rock-salt silicon carbide (#225), +3% biaxial strain in (001), no Poisson relaxation by PBE => density of states N(E) averaged over approximately EF ± 0.2 eV 0.191 states/eV per atom, average electron speed at the Fermi level 5.329 10⁵ m/s, total energy per atom referenced to zero strain 23.46 meV atom⁻¹, mean in-plane stress σ∥ (positive = tensile) 14.10 GPa
MgGe2TiTe5 (#156), sheared by +1.5% between the [1-100] and [0001] axes by rev-vdW-DF2 => density of states N(E) averaged over approximately EF ± 0.2 eV 0.410 states/eV per atom, spin polarization near the Fermi level 31.97 %, max. atomic spin moment ms 0.246 μB, total energy per atom referenced to zero strain 0.150 meV atom⁻¹, shearing stress (τ) 0.125 GPa
hcp Ni (P63/mmc), -0.8% biaxial strain in the (11-20) plane by PBEsol => density of states N(E) averaged over approximately EF ± 0.2 eV 1.978 states/eV per atom, average electron speed at the Fermi level 2.137 10⁵ m/s, spin polarization near the Fermi level -83.02 %, max. atomic spin moment ms 0.628 μB, total energy per atom referenced to zero strain 1.666 meV atom⁻¹, mean in-plane stress σ∥ (positive = tensile) -3.006 GPa [experimental value: unstrained Ni (Fm-3m): ordered moment 0.6 μB (for Ni, reduced to saturation at 0 K)]
Fe5CoPtCu (#123) by PBE => density of states N(E) averaged over approximately EF ± 0.2 eV 0.842 states/eV per atom, spin polarization near the Fermi level -42.44 %, max. atomic spin moment ms 2.591 μB
niobium carbide (NbC) (#216) by MS2 => density of states N(E) averaged over approximately EF ± 0.2 eV 0.447 states/eV per atom, average electron speed at the Fermi level 5.785 10⁵ m/s
Nb3Mo3C4 (#99) by LDA => density of states N(E) averaged over approximately EF ± 0.2 eV 0.488 states/eV per atom
face-centered cubic silver, at 3 gigapascals by PBEsol => density of states N(E) averaged over approximately EF ± 0.2 eV 0.258 states/eV per atom, average electron speed at the Fermi level 14.33 10⁵ m/s, melting temperature Tm 1365 K [experimental value: Ag (Fm-3m) at ambient pressure: melting point 961 °C, or 1234 K (>99% pure)]
GaSnP2 (R-3m), at 7.5 GPa by r2SCAN => density of states N(E) averaged over approximately EF ± 0.2 eV 0.214 states/eV per atom, average electron speed at the Fermi level 11.45 10⁵ m/s
WMoN2 (Imm2), +1% uniaxial strain along [100] by r2SCAN+rVV10 (remark: doubtful: the average over energy may be far from the value at the Fermi level itself, and can even change the other way) => density of states N(E) averaged over approximately EF ± 0.2 eV 0.412 states/eV per atom
Co4C2AsCl (#187), at 8 gigapascals by LDA => density of states N(E) averaged over approximately EF ± 0.2 eV 0.417 states/eV per atom
Pt3NiGeSi3 (#6) by PBE => density of states N(E) averaged over approximately EF ± 0.2 eV 0.306 states/eV per atom
RuPtPdNi (#47) by r2SCAN => density of states N(E) averaged over approximately EF ± 0.2 eV 1.397 states/eV per atom
Mo3Ga (#65) by PBE => density of states N(E) averaged over approximately EF ± 0.2 eV 0.589 states/eV per atom, average electron speed at the Fermi level 5.271 10⁵ m/s
Cd2SSe (#166) by WC (remark: doubtful) => density of states N(E) averaged over approximately EF ± 0.2 eV 0.116 states/eV per atom
ZrMoS3Te (#156) by PBE+D3(BJ) => density of states N(E) averaged over approximately EF ± 0.2 eV 0.621 states/eV per atom, isotropically averaged Drude plasma energy 2.327 eV, free-carrier plasma energy in the ab plane 2.842 eV, c-axis unscreened plasma energy 0.311 eV, directionally averaged resistivity–mean free path product 22.48 10⁻¹⁶ Ω m², basal-plane ρλ 15.34 10⁻¹⁶ Ω m²
tungsten mononitride (WN) (#186) by SCAN => density of states N(E) averaged over approximately EF ± 0.2 eV 0.659 states/eV per atom, average electron speed at the Fermi level 4.182 10⁵ m/s
NiSbS3 (#12) by PBE => density of states N(E) averaged over approximately EF ± 0.2 eV 0.464 states/eV per atom
La2CrVO6 (#123) by PBE+U => density of states N(E) averaged over approximately EF ± 0.2 eV 0.040 states/eV per atom, spin polarization near the Fermi level 100 %, max. atomic spin moment ms 2.784 μB
HfTaNbC3 (#107) by PBE => density of states N(E) averaged over approximately EF ± 0.2 eV 0.310 states/eV per atom
K2ZrWO6 (P4/mmm), +4.5% shear strain between [110] and [001] by r2SCAN => density of states N(E) averaged over approximately EF ± 0.2 eV 0.088 states/eV per atom, total energy per atom referenced to zero strain 6.819 meV atom⁻¹, shearing stress (τ) 3.639 GPa
rock-salt hafnium nitride (#225) by PBEsol => density of states N(E) averaged over approximately EF ± 0.2 eV 0.300 states/eV per atom, average electron speed at the Fermi level 11.04 10⁵ m/s, isotropically averaged Drude plasma energy 9.347 eV, directionally averaged resistivity–mean free path product 6.491 10⁻¹⁶ Ω m² [experimental value: HfN (Fm-3m): plasma energy 8.01 eV (film, 295 K, Drude-Lorentz fit to published optical spectra)]
Fe2AsI (P-6m2) by PBEsol => density of states N(E) averaged over approximately EF ± 0.2 eV 1.025 states/eV per atom, average electron speed at the Fermi level 2.061 10⁵ m/s, spin polarization near the Fermi level -54.82 %, max. atomic spin moment ms 1.937 μB
Rb2MoCl6 (Fm-3m) by PBEsol => density of states N(E) averaged over approximately EF ± 0.2 eV 0.607 states/eV per atom, spin polarization near the Fermi level 100 %, max. atomic spin moment ms 1.608 μB
ZrTiSi4 (#22) by PBEsol => density of states N(E) averaged over approximately EF ± 0.2 eV 0.351 states/eV per atom